DFT results

BiPO4 in I4_1/a
functional: DD-r2SCANH with spin-orbit coupling
excess of the least direct gap over the band gap by DD-r2SCANH: 0.02 eV

V2MoO8 in Pmmn, (001) face
functional: r2SCAN+rVV10
semilocal ionisation energy: 8.44 eV
semilocal electron affinity: 7.15 eV

Sc3Cu4Ge4 in Immm, (121) face
functional: r²SCAN
remark: on (121), nearest to Cu
energy of NH3's fragments side by side in r2SCAN: -1.25 eV

orthorhombic SrHfO3 in Pnma
functional: DD-r2SCANH with spin-orbit coupling
theoretical band gap: 6.86 eV
observed: SrHfO3 (Pnma): band gap 6.1 eV (film, spectroscopic ellipsometry)

LiPdH in P4/mmm, (110) face
functional: r²SCAN
surface energy: 0.87 J/m2

LiMo2Ni7 in C2/m
functional: r²SCAN
density: 8.74 g/cm³
energy above competing phases: 58 meV/atom
cohesive energy: 4.53 eV/atom
states at Fermi level: 0.80 per eV per atom

GeO2 doped to 10^16.3 atoms/cm³ with gallium and to 10^16 atoms/cm³ with bismuth (grown at 600 °C, anion share 1)
functional: VASP (PBEsol)
acceptor level: 0.112 eV

Ti5CuSn3 in P6_3/mcm
functional: LDA
net magnetic moment: 0.00 μB/atom

Th2Al in I4/mcm, (211) face
functional: PBE
work function: 3.50 eV

MoC/2.8 nm HfO2/0.4 nm SiO2 gate stack with a capping plane containing 1 Al
functional: our DFT code (LDA)
threshold voltage: 0.0446 V
log10 of the gate leakage: -5.42 A/cm²
effective work function: 4.25 eV
work of separation: 3.69 J/m²

SrMo2N3 in P-6m2
functional: r2SCAN+rVV10
theoretical band gap: 0.00 eV

Ra2FeNbO6 in Fm-3m, V_O×, O-rich conditions
functional: r²SCAN
formation energy: 3.47 eV

three-coordinate oxygen vacancy neighboring yttrium in ZrO2 at a relative chemical potential Δμ(O) of −3.9 eV
functional: VASP (PBEsol, Makov-Payne)
optical depth of the first electron: 1.77 eV
correlation energy U: 0.620 eV
binding energy: 0.615 eV

Ag3Cu on the Ag(111) substrate at a temperature of 400 °C and a pressure of 10000 Pa
functional: VASP (RPBE)
lowest exchange energy with the second layer: -0.12 eV
barrier of O + H: 0.79 eV
log10 of the cleaning time in seconds: -0.56

NaAlH4 in I41/a
functional: HSE06
theoretical band gap: 5.80 eV

Pr3Au6Sn5 in Pmmn
functional: r²SCAN
elongation of the equilibrium shape: 1
flatness of the equilibrium shape: 1.08
share of the equilibrium shape on its main form of face: 26 %
mean surface energy of the equilibrium shape: 0.87 J/m²
formation energy of a 5 nm particle: -0.502 eV per atom
sphericity of the equilibrium shape: 0.95